First-principles data

formula; symmetry; experiment; theory; static relative permittivity
CaAs2O6; P-31m; -; DFT (r2SCAN); 9.8
cubic LaAlO3; Pm-3m; LaAlO3 (phase not stated): static permittivity 23.4 (substrate, microwave); DFT (r2SCAN); 32.1
Ca2La2MgTi3O12; P1; La0.5Ca0.5Mg0.25Ti0.75O3 (alloy): static permittivity 43 (ceramic, at microwave frequency); hybrid DFT (HSE06); 88.4
orthorhombic lanthanum scandate; -; static permittivity 30 (298 K); hybrid DFT (HSE06); 28.3
MgHgSe2; Pmn21; -; r²SCAN+rVV10; 12.6
fergusonite lanthanum niobate; -; static permittivity 19.3 (microwave dielectric ceramic); r²SCANh; 23.4
CaGe4O9; C2; -; r²SCANh; 11.2
SrP; P-62m; -; DFT (r2SCAN); 11.3
MgTeO4; P2/c; -; hybrid DFT (HSE06); 9.6
MnMg4Se5; I-4; -; r²SCAN+rVV10, with HSE06's ε∞; 6.8
Ca2Ge3O8; C2/m; -; DFT (r2SCAN); 10.3
strontium tellurate; Pbcn; -; hybrid DFT (HSE06); 9.1
Sn2Mg2AsP3; C2; -; r²SCANh; 10.5
ilmenite-type magnesium metastannate; R-3; MgSnO3 (phase not stated): static permittivity 33 (ceramic, 293 K, at 1 MHz); DFT (r2SCAN); 9.9
nickel pyrovanadate; P2_1/c; -; r²SCAN+U, with HSE06's ε∞; 8.4
Y2CaO4; Fd-3m; -; DFT (r2SCAN); 12.6
barium zincate; P3_121; -; B3LYP; 14.4
Ga7Te10; R32; -; DFT (r2SCAN); 11.4
BeZn3Te4; I-42m; -; r²SCAN0; 9.2
ZnAs2; P21/c; static permittivity 15; DFT (r2SCAN); 12.8
Nb2Ba4O9; P6_3/m; -; r²SCANh; 17.4
KBaGdMo3O12; C2; -; r²SCAN+U, with HSE06's ε∞; 10.0
ZrNF; P21/c; -; DFT (r2SCAN); 21.0
V6Fe4Mn3O24; P-1; -; r²SCAN+U+rVV10, with HSE06's ε∞; 13.1